| Crystal | Space group | System | measured | Functional | Remark | Result |
|---|---|---|---|---|---|---|
| ZnSnSb2 | I-42d | (110) surface, 4.4 Å film | - | PET-MAD-S 1.6 (machine-learned potential) | - | specific surface energy 0.48 J m⁻² |
| SrCaSi | Pnma | - | - | LDA | - | theoretical minimum direct band gap 0.268 eV |
| Au5CuSn6 | R-3 | - | - | PET-OMAD-S (machine-learned potential) | - | C44 26.94 GPa; polycrystalline Poisson's ratio ν (Hill average) 0.365; longitudinal wave velocity of the polycrystalline aggregate 3.250 km s⁻¹; isotropic aggregate VS 1.498 km s⁻¹; Debye temperature ΘD from the average sound velocity 179.8 K |
| HfTi4N5 | C2/m | C on the N site (next to 2 Hf and 4 Ti), substituted fraction x = 1/15 | - | r2SCAN | - | DOS near EF (about ±0.4 eV) 0.387 states/eV per atom |
| WSTe | P-3m1 | neutral Te vacancy, under -2.25% of biaxial strain in the (0001) plane (on the ordered crystal's own axes), 24-atom cell, from the pure elements | - | optB88-vdW | doubtful: the result may owe much to the strain of another method's geometry | defect formation enthalpy ΔHf 0.57 eV |
| Ti2CN | P-3m1 | - | - | MACE-MPA-0 (machine-learned potential) | - | E_f -1.26 eV atom⁻¹ |
| (100)-oriented CrB-type calcium monosilicide surface | Cmcm | 11.2 Å thick layer | - | LDA | - | DOS near EF (about ±0.2 eV) 0.554 states/eV per atom |
| In2GaTe3 | Immm | - | - | PBE | without LO-TO splitting | highest Γ-point phonon frequency 107 cm^-1 |
| copper dialuminide | Cmmm | - | CuAl2 (CuAl2 type, I4/mcm): band gap = 0 eV (a metal, no gap) | PW91 | - | theoretical band gap 0.00 eV |
| Na2Li4MnCl8 | I4/mmm | - | - | r2SCAN+rVV10 | doubtful | directional harmonic mean hole mass ⟨1/mh*⟩⁻¹ 2.444 m_0 |
| NbSi2C3 | P3m1 | neutral missing Si atom (site 2 of 2), 24-atom supercell, referenced to the pure elements | - | r2SCAN | - | defect formation enthalpy ΔHf 5.04 eV |
| vanadium(V) oxide arsenate | Pmn21 | two-dimensional structure, 1 layer thick | - | PBE+D3(BJ) | - | VBM depth below vacuum 8.52 eV |
| CdCl2 | R-3m | sheet, 1 layer | - | PBEsol+D3(BJ) | - | E_vac − E_CBM 3.88 eV |
| (001)-oriented zirconium titanate surface | I41/a | 10.4 Å thick layer | bulk ZrTiO4 (alloy, Pbcn): band gap = 3.65 eV (diffuse reflectance at room temperature) | LDA | - | theoretical band gap 3.07 eV |
| MgZn5O6 | P3m1 | Al substituting for Zn (site 2 of 5), 1 in 15 | - | r2SCAN | - | ΔE_sub -2.60 eV |
| (110)-oriented rock salt titanium(III) nitride surface | Fm-3m | 9.0 Å thick layer | - | PBE | - | specific surface energy 2.59 J m⁻² |
| BeBr2 | Ibam | B substituting for Be, 10% B | - | RPBE+D3 | - | M_tot per cell 1 Bohr magnetons; maximum site-projected spin moment 0.139 Bohr magnetons |
| ZrPtSi | F-43m | Ge on the Si site, substituted fraction x = 1/8 | - | PBEsol | - | lattice parameter a 6.075 Å; average distance from the impurity site to the 4 nearest atoms 2.660 Å; ΔV/V (per-atom volumes) 0.363 % |
| InScGaAlO6 | R3 | - | - | r2SCAN | doubtful: it includes the strain energy of another functional's geometry | E_f -2.70 eV atom⁻¹ |
| Bi2Te2S | R3m | sheet, 2 layers | bulk Bi2Te2S (R-3m): band gap = 0.22 eV (polycrystal, from the Seebeck coefficient against temperature) | HSE06@PBE | - | theoretical minimum direct band gap 0.961 eV |
| hcp La | P63/mmc | (10-10) surface, 15.9 Å film | - | LDA | doubtful: it includes the strain energy of another functional's geometry | specific surface energy 0.92 J m⁻² |
| (110)-oriented SrPdCdGa2 surface | P4/nmm | 8.8 Å thick layer | - | PBEsol | - | work function Φ 3.57 eV |
| ferroelectric LiNbO3 | R3c | (11-20) surface, 5.1 Å film | - | PBE | doubtful: it includes the strain energy of another functional's geometry | specific surface energy 0.78 J m⁻² |
| GeSnO4 | P21/c | (001) surface, 5.1 Å film | - | r2SCAN | - | specific surface energy 1.49 J m⁻² |
| CoAuSi2 | Pmn21 | - | - | PBEsol | - | DOS near EF (about ±0.2 eV) 0.327 states/eV per atom |
| K2As2SnS6 | P-3 | Mg on the As site, substituted fraction x = 1/6 | - | PET-OMat-S (machine-learned potential) | - | ΔE_sub -0.74 eV |
| titanium disilicide | - | (001) slab, approx. thickness 11 Å, V instead of the outermost Ti | - | r2SCAN | - | work function Φ 4.06 eV |
| Fe4B3 | C2/c | - | - | PET-OMat-S (machine-learned potential) | - | E_f -0.31 eV atom⁻¹ |
| YLuAl2O6 | R3 | - | - | PBEsol | doubtful | directional harmonic mean hole mass ⟨1/mh*⟩⁻¹ 1.739 m_0 |
| GaScAl2O6 | R3 | Sn substituting for Sc, 1 in 4 | - | PBE | - | M_tot per cell 1 Bohr magnetons; maximum site-projected spin moment 0.698 Bohr magnetons |
| WMoP3As | Cm | neutral missing Mo atom, 36-atom supercell, referenced to the pure elements | - | PET-OMat-S (machine-learned potential) | - | defect formation enthalpy ΔHf 2.66 eV |
| 6R-TaSe2 | R3m | sheet, 2 layers | TaSe2 (P63/mmc): work function = 5.5 eV (film, 4 layers, in-situ ultraviolet photoemission) | PBE | doubtful | work function Φ 5.35 eV |